Crystal  Space group  System  Method  Result  lab value
wurtzite AlAs  P63mc  -  DFT-LDA  a-axis lattice constant 3.982 Å; unit-cell parameter c 6.547 Å  -
β-quartz silicon dioxide  -  -  DFT (PBEsol)  a-axis lattice constant 5.086 Å; unit-cell parameter c 5.566 Å; D$_{calc}$ 2.400 g cm⁻³; mean nearest-neighbour (NN) spacing 1.617 Å; average distance between Si and its 4 nearest neighbours 1.617 Å  a = 5.02, c = 5.48 Å (β-quartz), density 2.533 g/cm³ (β-quartz)
Ti$_{2}$CO  R$\bar{3}$m, no. 166  -  DFT (PBEsol)  a-axis lattice constant 3.008 Å; unit-cell parameter c 15.03 Å; D$_{calc}$ 5.234 g cm⁻³; mean nearest-neighbour (NN) spacing 2.112 Å; minimum distance between any two atoms 2.082 Å  -
Ge3Si3N8  P-6  Ga substituting for Ge, 1 in 6  DFT (PBEsol)  a-axis lattice constant 7.879 Å; unit-cell parameter c 2.995 Å; mean distance between the dopant and its 4 nearest neighbours 1.882 Å; ΔV/V (per-atom volumes) 0.887 %  -
Ag2Se  P212121  As substituting for Se, 1 in 8  DFT (PBEsol)  a-axis lattice constant 4.489 Å; b-axis length 6.920 Å; unit-cell parameter c 7.313 Å; mean distance between the dopant and its 6 nearest neighbours 2.647 Å; ΔV/V (per-atom volumes) -0.670 %  -
Tl$_{2}$Ga$_{2}$Se$_{3}$Te  P3m1, no. 156  -  PBE+D3(BJ)  a-axis lattice constant 4.018 Å; unit-cell parameter c 16.34 Å  -
double perovskite Cs2AgSbCl6  Fm-3m  -  DFT (PBE)  a-axis lattice constant 10.83 Å; D$_{calc}$ 3.699 g cm⁻³; mean nearest-neighbour (NN) spacing 2.912 Å; average distance between Cs and its 12 nearest neighbours 3.830 Å  a = 10.713 Å (powder X-ray diffraction)
Hf$_{4}$ZrSe$_{10}$  P$\bar{3}$m1, no. 164  -  r2SCAN+D3(BJ)  a-axis lattice constant 3.752 Å; unit-cell parameter c 30.96 Å  -
NaBaPdH$_{3}$  P6$_{3}$/mmc, no. 194  lithium dopant on a sodium site (Li$_{\mathrm{Na}}$), 1/6 substitution  DFT (PBE)  a-axis lattice constant 6.046 Å; unit-cell parameter c 6.171 Å; mean distance between the dopant and its 6 nearest neighbours 2.183 Å; ΔV/V (per-atom volumes) -1.833 %  -
alpha-germanium monotelluride  R3m, no. 160  antimony dopant on a tellurium site (Sb$_{\mathrm{Te}}$), +1% (0001) epitaxial strain, dopant fraction 1/16  DFT (PBEsol)  a-axis lattice constant 4.197 Å; unit-cell parameter c 10.23 Å; mean distance between the dopant and its 6 nearest neighbours 2.895 Å; ΔV/V (per-atom volumes) -1.173 %  -
tetrataenite (FeNi)  -  -  DFT (PBEsol)  a-axis lattice constant 2.474 Å; unit-cell parameter c 3.526 Å; D$_{calc}$ 8.816 g cm⁻³; mean nearest-neighbour (NN) spacing 2.474 Å; minimum distance between any two atoms 2.474 Å  a = 2.533, c = 3.582 Å (tetrataenite, X-ray diffraction); FeNi (tetrataenite, P4/mmm): density 8.275 g/cm³ (calculated from cell)
TiPdSi$_{2}$  Pmc2$_{1}$, no. 26  -  DFT (PBEsol)  a-axis lattice constant 3.728 Å; b-axis length 4.758 Å; unit-cell parameter c 6.526 Å; D$_{calc}$ 6.039 g cm⁻³; mean nearest-neighbour (NN) spacing 2.441 Å; minimum distance between any two atoms 2.435 Å  -